Calculated properties

- ordered Mg$_{0.25}$Hg$_{0.75}$S$_{0.5}$Se$_{0.5}$ [P3m1, trigonal]: PET-OMAD-S (machine-learned potential) E$_{form}$ -0.44 eV per atom
- MnSSe [P2/m, monoclinic]: TPSS average DOS within approximately ±0.2 eV of the Fermi level 0.414 states/eV per atom, DOS spin polarization near E$_{F}$ -21.72 %, largest single-site spin moment (m$_{max}$) 2.826 Bohr magnetons
- SrAs2O6 [P-31m]: GGA-PBE calculated density 4.734 g/cm3, average nearest-neighbour interatomic distance 1.946 Å, unit-cell parameter a 4.954 Å, c 5.505 Å, average nearest-neighbor distance at the 6-coordinate Sr site 2.545 Å; vs measured: a = 4.85, c = 5.41 Å (PbSb2O6 type)
- SnSrZr$_{2}$O$_{6}$ [Cmmm, orthorhombic]: SevenNet-0+D3(BJ) (machine-learned potential) cell volume per atom 14.1 A^3/atom
- K4PbCS [R3m]: PBE+D3(BJ) computed minimum direct band gap 1.005 eV
- YMg [Pm$\bar{3}$m, cubic], keeping the YZn lattice: PET-OMAD-S (machine-learned potential) shear modulus (VRH average) 30.94 GPa, VRH Young's modulus 82.04 GPa, elastic constant C$_{11}$ 91.67 GPa, elastic constant C$_{12}$ 71.95 GPa, elastic constant C$_{44}$ 63.24 GPa, polycrystalline Poisson's ratio ν (Hill average) 0.326
- CrVO$_{3}$ [R3c, rhombohedral]: GGA-PBE cell volume per atom 9.8 A^3/atom
- CPb$_{3}$ [P$\bar{4}$m2, tetragonal], under biaxial strain of +1% in the (001) plane: PET-MAD-S 1.6 (machine-learned potential) cell volume per atom 28.0 A^3/atom
- KCaCO$_{3}$F [P$\bar{6}$m2, hexagonal]: HSE06@PBE computed minimum direct band gap 6.234 eV
- Tl$_{2}$PbSe$_{3}$ [C2/m, monoclinic]: PET-OMAD-S (machine-learned potential) E$_{form}$ -0.34 eV per atom
- ZrSnSe$_{4}$ [P2/m, monoclinic], under biaxial strain of +3% in the (100) plane: r²SCAN (remark: doubtful: the k-mesh, or the interpolation on it, may be too coarse) average DOS within approximately ±0.2 eV of the Fermi level 0.176 states/eV per atom
- ordered Ge$_{0.4}$Si$_{0.6}$ [C2/m, monoclinic], under biaxial strain of +2.4% in the (001) plane: GGA-PBEsol largest Si–ligand distance in the first coordination shell 2.438 Å, relative change in the (001) interplanar spacing -1.746 %
- SrMoO$_{3}$ (strontium molybdenum trioxide) [Pm$\bar{3}$m, cubic], pressure: 20 GPa: LAK computed electronic band gap 0.00 eV
- In$_{2}$B$_{4}$N$_{3}$P$_{3}$ [Cm, monoclinic]: GGA-PBEsol calculated density 4.826 g/cm3, average nearest-neighbour interatomic distance 1.774 Å, unit-cell parameter a 11.97 Å, unit-cell edge length b 2.876 Å, c 8.201 Å, β (conventional cell) 96.33 deg
- anatase titanium(IV) oxide: GGA-PBEsol cell volume per atom 11.3 A^3/atom; vs measured: volume = 11.17 Å³/atom (diffraction)
- double perovskite strontium gallium tantalate [Fm$\bar{3}$m, cubic], under biaxial strain of +1% in the (110) plane: GGA-PBE cell volume per atom 12.9 A^3/atom; vs measured: unstrained Sr2GaTaO6 (I4/m): volume = 12.27 Å³/atom (298 K, diffraction)